With HSE, we obtain for Au₃Ba₂Si (Pmm2, No. 25) a N(E) within ~0.4 eV of EF of 0.448 states/eV per atom.
Calculations on RbCs₂I₃ (Immm, No. 71) with GGA-PBEsol yield a static relative permittivity of 5.6.
With HISS, we obtain for ZrGe₃O₈ (P2, No. 3) (remark: doubtful) an orientationally averaged effective hole mass (harmonic average) of 1.961 m_e.
With GGA-PBEsol, we obtain for Hg₅BeTe₆ (010) (Cm, No. 8) (6.7 Å film) an E_vac − E_CBM of 3.98 eV.
Calculations on neutral antisite molybdenum on the tantalum sublattice (MoTa) (site 2 of 2) in MoTa₂ZrS₈ (Pmm2, No. 25) (24-atom cell) with rVV10 yield a N(E) within ~0.4 eV of EF of 0.386 states/eV per atom, a spin polarization near the Fermi level of 14.79 %, a total spin moment per cell of 1.972 μB and a highest spin magnetic moment among all atomic sites of 0.317 μB.
Calculations on W₃P₂N (P-62c, No. 190) with r²SCAN (remark: doubtful: the cell and its end members may not have kept one structure) yield an alloy formation enthalpy from the P-6m2 parent compounds WN and WP of 245.4 meV/atom.
With r²SCAN, we obtain for a neutral missing scandium atom (VSc) (site 2 of 2) in AlSc₄Y₂N₇ (R-3m, No. 166) (42-atom cell) a calculated largest energy gap near the Fermi level of 0.653 eV and a calculated occupied-unoccupied gap of 0.000 eV.
Calculations on a tantalum-for-niobium substitution (TaNb) in AlNbZrC (P6₃mc, No. 186) (1 in 8) with TM (remark: doubtful: it includes the strain energy of another functional's geometry) yield a substitution energy E_sub of -0.02 eV.
Calculations on an indium-for-gallium substitution (InGa) in GaRh₂Mn (P4/mmm, No. 123) (1 in 8) with r2SCAN+rVV10 yield a N(E) within ~0.4 eV of EF of 0.477 states/eV per atom, a spin polarization near the Fermi level of 42.96 %, a total spin moment per cell of 35.9 μB and a highest spin magnetic moment among all atomic sites of 3.978 μB.
With WC, we obtain for WTaSi₄ (101) (P4/mmm, No. 123) (12.0 Å film) a N(E) within ~0.2 eV of EF of 0.437 states/eV per atom.
Calculations on HfN (hafnium(III) nitride) (P6₃/mmc, No. 194) with rev-vdW-DF2 yield a calculated band gap of 0.00 eV. When HfN (Fm-3m) is measured, the band gap is 0 eV (a metal, no gap).
With BEEF-vdW, we obtain for GaNiPd (P4/nmm, No. 129) a N(E) within ~0.4 eV of EF of 0.695 states/eV per atom.